(010) HfTiGe$_2$ surface in Amm2, 3.8 Å film by PBEsol -> electronic DOS in a window of about ±0.2 eV centered on the Fermi energy 1.246 states/eV per atom
In$_3$GaSe$_3$S in P3m1 by PBE+D3(BJ) -> cell parameter a 3.928 Å, c lattice constant 16.35 Å
A15 Ti3Ir in Pm-3n, neutral Ti vacancy, 32-atom cell by PBE -> electronic DOS in a window of about ±0.4 eV centered on the Fermi energy 1.325 states/eV per atom
(10$\bar{1}$0) CaGa$_2$ surface in P6$_3$/mmc, 11.5 Å film by PBEsol (remark: doubtful: the cells may differ in a second way, such as a distortion that only some of them made, so their differences needn't come from the stated change) -> WF 4.29 eV
(0001) beta-Si$_3$N$_4$ surface in P6$_3$/m, 5.9 Å film by GLLB-SC -> calculated E$_g$ (direct) 4.708 eV [measured: bulk Si3N4 (c (cubic), Fd-3m): band gap = 4.8 eV]
(11$\bar{2}$0) NbP surface in P$\bar{6}$m2, 6.7 Å film by PBEsol (remark: doubtful: it includes the strain energy of another functional's geometry) -> surface energy γ 2.61 J/m2
CSi$_5$N$_8$ in I$\bar{4}$, neutral silicon antisite on the carbon site (SiC), 56-atom cell by AM05 -> calculated largest eigenvalue gap in the neighborhood of the Fermi level 2.523 eV, calculated gap between the highest occupied and lowest unoccupied levels 2.523 eV
GeSi$_2$C$_3$ in P3m1 by PBE -> calculated largest eigenvalue gap in the neighborhood of the Fermi level 1.336 eV, calculated gap between the highest occupied and lowest unoccupied levels 1.336 eV
(110) rocksalt HfN surface, 12.8 Å film by PBEsol -> electronic DOS in a window of about ±0.2 eV centered on the Fermi energy 0.487 states/eV per atom
MnCoP in Pnma, (010) surface, 3.4 Å film by PET-OMat-S (machine-learned potential) -> surface energy γ 2.05 J/m2
(001) monoclinic ZrO$_2$ surface, 5.2 Å film by HSE06@PBE -> electron affinity χ 2.43 eV [measured: ZrO2 (phase not stated): electron affinity = 2.5 eV]
(11$\bar{2}$0) wurtzite InSb surface, 7.0 Å film by LDA -> electron affinity χ 4.27 eV [measured: InSb (cubic, F-43m): electron affinity = 4.59 eV]
TiSSe in P63mc by LDA (remark: doubtful: it includes the strain energy of another functional's geometry) -> enthalpy of formation -1.30 eV atom⁻¹
WMoS$_2$Se$_2$ in Cm by r²SCAN+D3(BJ) -> m$_e$* 0.57 m0
Ir$_2$PtCuAl$_4$ in Pm by PBE -> cell parameter a 5.379 Å, unit cell dimension b 2.897 Å, c lattice constant 7.741 Å
HfZr$_3$O$_8$ in P$\bar{4}$2m, neutral zirconium vacancy (VZr) (4-fold site), 24-atom cell by PBE -> cell spin magnetic moment 4 μ_B, max. atomic spin moment m$_s$ 0.756 μ_B
RhAsI in P3m1, selenium replacing arsenic (SeAs), 1 in 9 by SevenNet-l3i5 (machine-learned potential) (remark: doubtful: it includes the strain energy of another functional's geometry) -> energy of substitution -0.46 eV
B2 NiAl in Pm$\bar{3}$m, indium replacing aluminum (InAl), 1 in 16 by PBEsol -> electronic DOS in a window of about ±0.4 eV centered on the Fermi energy 0.413 states/eV per atom
BP, thin (110)-oriented layer, about 8 Å thick, with Sb for the outermost P by LDA -> electronic DOS in a window of about ±0.2 eV centered on the Fermi energy 0.257 states/eV per atom
In5AlP6 in P3m1, neutral P vacancy (site 1 of 6), 36-atom cell by PBE (remark: doubtful) -> calculated largest eigenvalue gap in the neighborhood of the Fermi level 0.549 eV
Cu$_3$Co$_3$S$_4$Se$_2$ in P3m1, zinc replacing cobalt (ZnCo) (site 2 of 3), 1 in 9 by MACE-MPA-0 (machine-learned potential) -> energy of substitution -0.28 eV
WSi3C4 in P3m1, (11-20) surface, 7.8 Å film by PBE -> electronic DOS in a window of about ±0.2 eV centered on the Fermi energy 0.266 states/eV per atom
(100) alpha-ThSi2-type LaSi$_2$ surface, 10.7 Å film by PBE -> electronic DOS in a window of about ±0.2 eV centered on the Fermi energy 0.474 states/eV per atom
(100) trirutile CoSb$_2$O$_6$ surface, 9.3 Å film by PBEsol -> average nearest-neighbor distance 1.969 Å, film thickness measured between the outermost atomic centers 9.014 Å, shortest interatomic distance d$_{min}$ 1.926 Å
Ba$_4$ICl$_7$ in Pm by LDA -> cell parameter a 7.872 Å, unit cell dimension b 4.630 Å, c lattice constant 9.286 Å
ZrTaN$_2$ in P$\bar{6}$m2, neutral tantalum vacancy (VTa), 36-atom cell by PBEsol -> electronic DOS in a window of about ±0.4 eV centered on the Fermi energy 0.352 states/eV per atom
Hf$_3$ZrSn$_4$S$_{16}$ in P2/m by r2SCAN -> calculated band gap 0.74 eV
MnSnSb$_2$O$_8$ in C2/m by PET-OMat-S (machine-learned potential) -> bulk modulus 48 GPa
GeSi$_9$ in R3m, neutral silicon vacancy (VSi) (site 7 of 9), 40-atom cell, Ge-rich by PBE (remark: doubtful: it includes the strain energy of another functional's geometry) -> formation energy 2.24 eV
HfZrNb$_2$O$_8$ in I$\bar{4}$2m by PBE (remark: doubtful: it includes the strain energy of another functional's geometry) -> mixing energy relative to ZrNbO$_4$ and HfNbO$_4$ in the P$\bar{4}$m2 structure 0.308 meV/atom
W$_3$MoO$_{12}$ in P4, nitrogen replacing oxygen (NO) (site 6 of 6), 8.33% N by PBEsol -> cell spin magnetic moment 1 μ_B, max. atomic spin moment m$_s$ 0.396 μ_B
3R-WS2 in R3m, sheet, 1 layer by LDA -> calculated band gap 1.99 eV [measured: WS2 (R3m): optical gap = 2.02 eV (film, 1 layer, photoluminescence band centre)]